Simulation summary

crystal & symmetry & system & theory & remark & result & measured \\
\hline
cubic BaMgSi & P2_13 & - & HSE06 & - & calculated minimum direct band gap 1.35 eV & - \\
monoclinic KLiSi2O5 & P2_1 & gap: HSE06, wavelength: 589, thickness: 500 & an independent-particle absorption spectrum (r2SCAN, shifted to HSE06's gap) & - & calculated absorption onset relative to the band gap 0.21 eV; spread in the absorption edge across light polarizations 0.77 eV; α at λ = 589 nm 0.00 per μm; theoretical maximum solar cell efficiency for a film 500 nm thick 0.0 %; n(589 nm) 1.54; Δn at 589 nm 0.016 & KLiSi2O5 (phase not stated): refractive index 1.536 (at 589 nm, least principal value) \\
tetragonal SbBr2F & I-4 & - & PBE+D3 & - & calculated minimum direct band gap 1.86 eV & - \\
tetragonal NaSmO2 & I4_1/amd & - & HSE06 & 4f levels left out & calculated minimum direct band gap 5.37 eV & - \\
monoclinic Cs4CuHgO4 & C2/c & - & r2SCAN+rVV10 & - & atomic volume 26.8 Å^3/atom & - \\
rhombohedral calcium fluosilicate (CaSiF6) & R-3 & - & HSE06 & - & calculated minimum direct band gap 9.72 eV; calculated density 2.50 g/cm3; energy relative to competing phases -68 meV/atom & CaSiF6 (phase not stated): density 2.66 g/cm³ (291 K) \\
K2Pb2O3 & I213 & - & r2SCAN & - & atomic volume 21.6 Å^3/atom & volume 21.31 Å³/atom (diffraction) \\
triclinic Mg2Zr5O12 & P1 & - & PBE & - & formation energy from the elements -3.24 eV/atom & - \\